Simulation summary

compound	space group	case	measured	method	result
Ru$_{2}$PdNi$_{2}$Si$_{10}$	No. 160	-	-	PET-OMat-S (machine-learned potential)	elastic constant C$_{44}$ 33.03 GPa; Poisson's ratio (Voigt–Reuss–Hill average) 0.417; polycrystalline longitudinal sound velocity 5.790 km/s; S-wave velocity of the polycrystalline material 2.186 km/s; Debye temperature Θ$_{D}$ from the average sound velocity 301.5 K
cubic TiS2	Fd-3m	+1.5% biaxial strain in the (001) plane	-	DFT-PBE	strain energy per atom 1.815 meV atom⁻¹; half-trace of the in-plane stress tensor (compression negative) 1.111 GPa
BaIn	No. 221	-	-	DFT-PBEsol	volume 37 Å^3/atom
cubic perovskite CsHgF$_{3}$	-	+2.4% (001) biaxial strain, out-of-plane dimension fixed	-	DFT-PBE	theoretical minimum vertical band gap 2.454 eV
HfZrSi$_{2}$O$_{8}$	No. 119	(001) plane strained biaxially by -3%	-	PBE0@PBE	theoretical bandgap energy 8.0 eV
LuTaO$_{4}$	No. 115	-	LuTaO4 (P2/c): volume = 11.92 Å³/atom (diffraction)	PET-OMAD-S+D3(BJ) (machine-learned potential)	volume 11 Å^3/atom
In$_{2}$Al$_{2}$GaAs$_{5}$	No. 5	-	-	DFT-PBE	theoretical bandgap energy 0.5 eV
WMoGe$_{2}$Si$_{2}$	No. 8	-	-	PET-OMAD-S (machine-learned potential)	formation energy -0.3 eV per atom